Within DFT-PBEsol, Ni2In3 (P-3m1) (-0.75% uniaxial strain along [11-20]) is found to have a volume of 17.3 Å³/atom. Measurements on unstrained Ni2In3 (P-3m1) find a volume of 17.65 Å³/atom (diffraction).